Calculated properties

1. copper (Cu): PET-OMat-S (machine-learned potential) mean atomic volume 11.8 Å³ per atom; vs expt.: volume 11.49 Å³/atom (180 K, diffraction)
2. anti-NiAs-type niobium nitride: MACE-MPA-0 (machine-learned potential) mean atomic volume 10.9 Å³ per atom; vs expt.: volume 10.55 Å³/atom (diffraction)
3. Al4TeSe2S in P3m1, -1.6% uniaxial strain along [1-100]: PBE+D3(BJ) mean atomic volume 24.9 Å³ per atom
4. TiHfSr₂O₆ in P4/mmm, No. 123: r²SCAN mean atomic volume 13.0 Å³ per atom
5. SrEu2In4Sn in Cmcm: PBE+U mean atomic volume 31.2 Å³ per atom
6. CuNaCl₂ in P3m1, No. 156: MACE-MPA-0 (machine-learned potential) mean atomic volume 24.8 Å³ per atom
7. PtTe in R-3m, No. 166: rev-vdW-DF2 mean atomic volume 23.2 Å³ per atom; vs expt.: volume 22.65 Å³/atom (diffraction)
8. CdCl2-type manganese(II) chloride: LDA (remark: not the ground state) mean atomic volume 20.7 Å³ per atom
9. TiLaNS₂ in I2₁2₁2₁, No. 24: MACE-MPA-0 (machine-learned potential) mean atomic volume 18.2 Å³ per atom
10. CaLi₄B₂O₆ in Pnnm, No. 58: PBE mean atomic volume 10.2 Å³ per atom
11. ZnK₂O₂ in Immm, No. 71: MACE-MPA-0 (machine-learned potential) mean atomic volume 18.2 Å³ per atom
12. GaBO₂Te in Cc, No. 9: PBEsol mean atomic volume 14.9 Å³ per atom